Calculated properties

r2SCAN gives LaInV2O8 (No. 119) (using the LaYV2O8 cell parameters) (remark: doubtful) a hole mass (harmonic mean over directions) of 4.029 m_e.
MACE-MPA-0 (machine-learned potential) predicts that SnGeC3 (R3m) has a formation energy of 1.0 eV/atom.
LDA gives CoNiSi2 (No. 4) (-1% strain applied along the [001] axis) a volume of 10 Å³/atom.
WC gives Ti6IrCu (No. 200) (remark: doubtful: it includes the strain energy of another functional's geometry) a formation energy of -0.3 eV/atom.
LAK gives B1 HfN a volume of 12 Å³/atom. In experiments on it, the volume is 11.53 Å³/atom (diffraction).
MACE-MPA-0 (machine-learned potential) gives Mg3Sn2O5 (No. 71) a formation energy of -2.2 eV/atom.
PBEsol predicts that Ta3CN2 (No. 38) (+1.6% strain applied along the [100] axis) (remark: doubtful: the average over energy may be far from the value at the Fermi level itself, and can even change the other way) has a density of states within about 0.2 eV of the Fermi level of 0.224 states/eV per atom.
LDA gives γ′-Fe4C (spin polarisation off) (remark: doubtful: it includes the strain energy of another functional's geometry) an energy relative to the ferromagnetic start of 88.21 meV per Fe atom.
PBE+D3(BJ) gives Al2SbBi (No. 99) a volume of 27 Å³/atom.
PBEsol gives L10 NiFe (P4/mmm) (+1.5% uniaxial strain along [100], other dimensions held) a mean distance to the nearest neighbour of 2.467 Å, a shortest distance from Ni to its first shell of neighbours of 2.467 Å and a longest distance from Ni to its first shell of neighbours of 2.504 Å.
r2SCAN gives Na3ScF2Cl4 (No. 139) (using the Na3ScF2Br4 cell parameters) (remark: doubtful) an electron effective mass of 4.77 m_e.
rVV10 gives ordered W0.5Mo0.5O3 (No. 6) (under biaxial strain of -1.5% in the (001) plane) a volume of 13 Å³/atom.
Stillinger-Weber (force field) predicts that HgCdSTe (R3m) has a volume of 29 Å³/atom.
optB88-vdW gives VWGe2Si2 (No. 123) (under biaxial strain of -1% in the (001) plane) a density of states within about 0.2 eV of the Fermi level of 0.361 states/eV per atom, an energy relative to the unstrained cell of 3.183 meV/atom and a mean in-plane stress, positive in tension of -3.564 GPa.
PBEsol predicts that cubic GeTe (under biaxial strain of -1.5% in the (001) plane) has a volume of 25 Å³/atom. Measurements on unstrained GeTe (Fm-3m) find a volume of 27.27 Å³/atom (diffraction).
WC gives ordered SnS0.25Se0.5Te0.25 (No. 25) a volume of 28 Å³/atom.